Simulation summary

hexagonal CrSi2 in P6422, hexagonal, -2.25% biaxial strain in the (0001) plane, other dimensions held by PBE → mean nearest-neighbour distance 2.461 Å, shortest Cr–neighbor distance in the first coordination shell 2.463 Å, d_max from Cr to its first coordination shell 2.495 Å
Re3Fe3Pt2 in Amm2 by PBEsol → a 4.226 Å, lattice parameter b 5.401 Å, cell length c 9.244 Å, mass density 17.57 g cm⁻³, mean nearest-neighbour distance 2.530 Å, shortest Pt–neighbor distance in the first coordination shell 2.597 Å
tetragonal BGaP2 in P-4m2, tetragonal by PET-OMAD-S (machine-learned potential) → K_0 115 GPa
CSi7 in Pm, -4.5% uniaxial strain along [100] by PBE → calculated E_gap 0.00 eV
cubic As4Gd3Ir4 in I-43m, cubic by PBE+U → a 7.696 Å
orthorhombic GaP2Sb in Pmmn, orthorhombic by PBEsol → mass density 5.561 g cm⁻³, mean nearest-neighbour distance 2.605 Å, a 3.758 Å, lattice parameter b 5.378 Å, cell length c 7.489 Å, mean Sb-site bond distance (CN = 6) 2.717 Å
ZrTiS2Se2, sheet, +0.5% uniaxial strain along a shortest lattice vector by PBE → valence band maximum below the vacuum level 5.52 eV
tetragonal BaTiO3 in P4mm, -3% biaxial strain in the (100) plane by SevenNet-0 (machine-learned potential) (remark: without LO-TO splitting) → highest optical phonon frequency at Γ 557 cm⁻¹ [experiment: unstrained BaTiO3 (P4mm): highest zone-centre phonon 515 cm⁻¹ (single crystal, Raman)]
monoclinic ordered Si0.25Ge0.75O2 in C2, monoclinic, -2.4% biaxial strain in the (010) plane by HSE06@PBE → calculated E_gap 5.50 eV
WSeTe in P63mc, +2% uniaxial strain along [11-20] by GW (G0W0@PBE) → calculated minimum direct band gap 1.628 eV
InGa3N4 in P3m1 by GW (G0W0@PBE) → calculated E_gap 1.23 eV [experiment: In0.25Ga0.75N (alloy, wurtzite, P63mc): band gap 2.71 eV (film, spectroscopic ellipsometry)]
Ru2Co3Au3 in P4mm by MS2 (remark: doubtful: it includes the strain energy of another functional's geometry) → heat of formation 0.24 eV per atom
trigonal Ge2InSbTe5 in P3m1, trigonal, -0.8% uniaxial strain along [1-100] by rVV10 → mean density of states in a window of roughly ±0.2 eV centred on E_F 0.345 states/eV per atom, total energy per atom referenced to zero strain 0.293 meV atom⁻¹, σ (uniaxial, tension positive) -0.342 GPa
monoclinic FeGe2Pt in P21, monoclinic, -2.4% biaxial strain in the (001) plane by r2SCAN → total magnetic moment per atom 0.00 μB per atom
wurtzite ZnSe in P63mc by r2SCAN → mass density 5.270 g cm⁻³, mean nearest-neighbour distance 2.453 Å, a 3.998 Å, cell length c 6.570 Å, mean Zn-site bond distance (CN = 4) 2.454 Å [experiment: density 5.26 g/cm³ (wurtzite, 300 K), a = 4 Å (wurtzite, metastable phase)]
Na2PtO2 in Immm, +1.5% uniaxial strain along [001], other dimensions held by PBE → min. optical phonon freq. at Γ (imag. as negative) 113.2 cm⁻¹, mean electronic dielectric constant ε_∞ 4.427, zero-frequency electronic refractive index (directional average) 2.104